- BaCu2PdO4 (space group Ama2): PBEsol atomic volume 12.5 Å^3/atom
- monoclinic Cr16CoNi (space group C2/m, no. 12): MEAM (force field) atomic volume 11.8 Å^3/atom
- orthorhombic barium vanadium sulfide (space group C2221, no. 20): PBEsol atomic volume 20.8 Å^3/atom [observed: volume 21.73 Å³/atom (diffraction)]
- hexagonal Sc3PtGa2Al3 (space group P-62m, no. 189): r²SCAN atomic volume 17.6 Å^3/atom
- hexagonal HfAuAl (space group P-62m, no. 189): PBEsol atomic volume 17.9 Å^3/atom
- Pd2Cu7Sn3 (space group Imm2): PBEsol atomic volume 14.2 Å^3/atom
- rhombohedral sodium hydrosulfide (space group R3m, no. 160): r²SCAN atomic volume 16.9 Å^3/atom
- monoclinic Pb4STe2Se (space group C2/m, no. 12): PBEsol atomic volume 29.9 Å^3/atom
- PbSnTe2 (space group R-3m): PET-OMat-S (machine-learned potential) atomic volume 34.2 Å^3/atom
- AuCoO2 (space group R-3m): r2SCAN+rVV10 atomic volume 10.8 Å^3/atom
- tetragonal SrAuN (space group P4/nmm, no. 129): SevenNet-0 (machine-learned potential) atomic volume 19.4 Å^3/atom
- orthorhombic Al5AsSe4 (space group Immm, no. 71): r2SCAN-L atomic volume 19.6 Å^3/atom
- ZrCoSi (space group P21/m): r²SCAN atomic volume 14.6 Å^3/atom
- monoclinic Ni8Au3 (space group C2/m, no. 12): EAM (force field) atomic volume 12.6 Å^3/atom
- tetragonal Ba2TaS2Se2 (space group I4/mmm, no. 139): r²SCAN atomic volume 27.3 Å^3/atom
- tetragonal Ca5Ag (space group P4/mmm, no. 123): r²SCAN atomic volume 36.7 Å^3/atom